Calculated properties

DFT-HSE06 run on AlPRb [C2/m, monoclinic], +0.8% strain applied along the [010] axis finished: lattice constant a = 10.69 Å, lattice constant b = 3.987 Å, lattice constant c = 8.448 Å, density = 3.044 g/cm³, mean distance to the nearest neighbour = 2.698 Å, shortest distance from Rb to its first shell of neighbours = 3.194 Å
r2SCAN+D3(BJ) run on H11Na2O8P [Pmn21, orthorhombic], -1.5% strain applied along the [100] axis finished: lattice constant a = 6.957 Å, lattice constant b = 6.423 Å, lattice constant c = 9.027 Å, density = 1.779 g/cm³, mean distance to the nearest neighbour = 1.214 Å, shortest distance from H to its first shell of neighbours = 0.976 Å; vs experimental value: H11Na2O8P (Pmn21): a = 7.17, b = 6.36, c = 9.07 Å (diffraction, on the paper's own axes)
DFT-r2SCAN run on infinite-layer SrCuO2 [P4/mmm] finished: lattice constant a = 3.906 Å, lattice constant c = 3.449 Å, density = 5.780 g/cm³, mean distance to the nearest neighbour = 2.116 Å, shortest distance from O to its first shell of neighbours = 1.953 Å, longest distance from O to its first shell of neighbours = 1.953 Å; vs experimental value: a = 3.926, c = 3.432 Å (powder); SrCuO2 (Cmcm): density = 5.32 g/cm³ (single crystal, X-ray density)
DFT-HSE06 run on Sr2SiGeH12 [R-3m], -1.2% biaxial strain in the (0001) plane finished: lattice constant a = 6.601 Å, lattice constant c = 12.54 Å, density = 3.033 g/cm³, mean distance to the nearest neighbour = 1.735 Å, shortest distance from Si to its first shell of neighbours = 1.590 Å, longest distance from Si to its first shell of neighbours = 1.590 Å
DFT-HSE06 run on Al2Te3 (aluminum telluride) [I41md, tetragonal] finished: lattice constant a = 7.735 Å, lattice constant c = 11.98 Å, density = 4.049 g/cm³, mean distance to the nearest neighbour = 2.601 Å, shortest distance from Al to its first shell of neighbours = 2.576 Å, longest distance from Al to its first shell of neighbours = 2.672 Å; vs experimental value: Al2Te3 (disordered-vacancy wurtzite type, P63mc): density = 4.54 g/cm³
r2SCAN+D3(BJ) run on As2CV2 [R-3m, rhombohedral], -1.5% (0001) biaxial strain finished: lattice constant a = 2.924 Å, lattice constant c = 28.93 Å, density = 6.133 g/cm³, mean distance to the nearest neighbour = 2.244 Å, shortest distance from As to its first shell of neighbours = 2.581 Å, longest distance from As to its first shell of neighbours = 2.581 Å
DFT-PBEsol run on CaO6RuSb2 [R3, rhombohedral], -1.5% strain applied along the [0001] axis finished: lattice constant a = 5.775 Å, lattice constant c = 14.36 Å, density = 5.776 g/cm³, mean distance to the nearest neighbour = 2.046 Å, shortest distance from Ca to its first shell of neighbours = 2.192 Å, longest distance from Ca to its first shell of neighbours = 2.395 Å
DFT-r2SCAN run on N5TiV2Zr2 [R3m, rhombohedral], -1.5% strain applied along the [0001] axis finished: lattice constant a = 3.108 Å, lattice constant c = 36.42 Å, density = 6.576 g/cm³, mean distance to the nearest neighbour = 2.141 Å, shortest distance from V to its first shell of neighbours = 2.109 Å, longest distance from V to its first shell of neighbours = 2.138 Å
DFT-r2SCAN run on Hf3TiO8 [R-3m] finished: lattice constant a = 3.534 Å, lattice constant c = 34.25 Å, density = 9.565 g/cm³, mean distance to the nearest neighbour = 2.126 Å
DFT-r2SCAN run on FeO4Y2 [I4/mmm, tetragonal], under an applied pressure of 6 GPa finished: lattice constant a = 3.664 Å, lattice constant c = 12.07 Å, density = 6.097 g/cm³, mean distance to the nearest neighbour = 2.010 Å, shortest distance from O to its first shell of neighbours = 1.832 Å, longest distance from O to its first shell of neighbours = 2.215 Å
DFT-PBEsol run on AlCuF6 [P-3, trigonal], -0.8% (0001) biaxial strain (remark: doubtful) finished: lattice constant a = 4.855 Å, lattice constant c = 12.94 Å, density = 3.857 g/cm³, mean distance to the nearest neighbour = 1.848 Å, shortest distance from Cu to its first shell of neighbours = 1.890 Å, longest distance from Cu to its first shell of neighbours = 1.908 Å
r2SCAN+rVV10 run on NiSe2 (nickel diselenide) [Pa-3, cubic] finished: lattice constant a = 5.887 Å, density = 7.054 g/cm³, mean distance to the nearest neighbour = 2.446 Å, shortest distance from Ni to another atom = 2.446 Å; vs experimental value: a = 5.96 Å (pyrite), density = 6.7948 g/cm³ (300 K)